Simulation summary

formula, symmetry, case, functional, remark, top optical phonon [cm-1], experimental value
B2 RuAl, Pm-3m, +1% uniaxial strain along [111], PET-OMAD-S (machine-learned potential), without LO-TO splitting, 319, -
Mn2CuCoGe2, "P-6m2, no. 187", -, MACE-MPA-0 (machine-learned potential), without LO-TO splitting, 248, -
BN (boron nitride), "Fmm2, no. 42", -, r2SCAN+rVV10, without LO-TO splitting, 1364, "BN (hexagonal, AA' stacking, P63/mmc): highest zone-centre phonon 1366 cm⁻¹ (Raman spectroscopy)"
Mg3PbF8, "Pm-3m, no. 221", -, SevenNet-0 (machine-learned potential), without LO-TO splitting, 461, -
ZrN (zirconium nitride), "F-43m, no. 216", -, DFT-PBE, without LO-TO splitting, 469, -
YPb2, P6/mmm, -, DFT-PBEsol, without LO-TO splitting, 97, -
ZrNbSi4, "P2/c, no. 13", -, SevenNet-0 (machine-learned potential), without LO-TO splitting, 337, -
WS2, -, "sheet, +1.5% uniaxial strain along a shortest lattice vector", Stillinger-Weber (force field), without LO-TO splitting, 486, -
WTe2 (tungsten ditelluride), -, "2D sheet, in-plane strain: +1%, biaxial", DFT-PBEsol, without LO-TO splitting, 246, -
LaKO2, "R-3m, no. 166", at 10 gigapascals, DFT-PBEsol, without LO-TO splitting, 525, -
GaS (gallium(II) sulfide), -, "2D sheet, uniaxial strain ε_yy = +6%, y in-plane and ⊥ shortest lattice vector", PET-OMAD-S (machine-learned potential), without LO-TO splitting, 342, -
CuAlO2 (copper aluminum oxide), "P4mm, no. 99", -, MACE-MPA-0 (machine-learned potential), without LO-TO splitting, 718, "CuAlO2 (delafossite 3R, R-3m): highest zone-centre phonon 773 cm⁻¹ (powder, 300 K, Raman spectroscopy)"
MnFe2Pt4Co5, Pmmm, -, SevenNet-l3i5 (machine-learned potential), without LO-TO splitting, 240, -
CdAg, Pm-3m, on the lattice of MgAg, DFT-PBEsol, without LO-TO splitting, 146, -
Sb2Te3, -, "sheet, +1.6% uniaxial strain along a shortest lattice vector", DFT-PBE, without LO-TO splitting, 167, -
Pb2TiMoO6, I4/m, -, DFT-PBEsol, without LO-TO splitting, 735, -
Ca6SiGeO2, "Imm2, no. 44", -, MACE-MPA-0 (machine-learned potential), without LO-TO splitting, 343, -
C, R-3m, -1% uniaxial strain along [11-20], GFN1-xTB (tight binding), without LO-TO splitting, 1542, "unstrained C (diamond, Fd-3m): highest zone-centre phonon 1332 cm⁻¹ (single crystal, Raman)"
InGa3Al2P6, P3m1, -, MACE-MPA-0 (machine-learned potential), without LO-TO splitting, 432, -
In3GaSe3S, "P3m1, no. 156", +1.5% equibiaxial strain in (0001), PET-MAD-S 1.6+D3(BJ) (machine-learned potential), without LO-TO splitting, 278, -
antifluorite magnesium plumbide, -, -1.5% axial strain in the [001] direction, PET-OMat-S (machine-learned potential), without LO-TO splitting, 201, -
rocksalt cadmium sulfide, "Fm-3m, no. 225", -, DFT-PBEsol, doubtful; without LO-TO splitting, 143, "CdS (F-43m): highest zone-centre phonon 246 cm⁻¹ (film, 4.1 nm, 100 K, in situ resonant Raman)"
zincblende cadmium selenide, "F-43m, no. 216", +3% axial strain in the [001] direction, bond-order (force field), without LO-TO splitting, 225, "unstrained CdSe (zincblende, F-43m): zone-centre TO phonon 169 cm⁻¹ (300 K)"
Ni3Sn2Sb2, "Cm, no. 8", -, PET-OMat-S (machine-learned potential), without LO-TO splitting, 237, -
ordered W0.375Mo0.625, "P2/m, no. 10", -, PET-MAD-S 1.6 (machine-learned potential), without LO-TO splitting, 225, -
rocksalt lithium chloride, -, -2% axial strain in the [111] direction, PET-MAD-S 1.6 (machine-learned potential), without LO-TO splitting, 198, "LiCl (Fm-3m): highest zone-centre phonon 201 cm⁻¹ (film, far-infrared transmission)"
Ag2NiSn, "Pm, no. 6", -, MACE-MPA-0 (machine-learned potential), without LO-TO splitting, 188, -
BiVSe4, Cmmm, -, MACE-MPA-0 (machine-learned potential), without LO-TO splitting, 199, -
Nb3Ag, "Pm-3m, no. 221", -, DFT-r2SCAN, without LO-TO splitting, 220, -
L10 AuAg, "P4/mmm, no. 123", -1.5% axial strain in the [100] direction, DFT-PBE, without LO-TO splitting, 145, -
Li2SrTa2S7, "I4/mmm, no. 139", -, PET-OMAD-S (machine-learned potential), without LO-TO splitting, 411, -
Cs2Cd3P2Se, "P6/mmm, no. 191", -, DFT-PBE, without LO-TO splitting, 409, -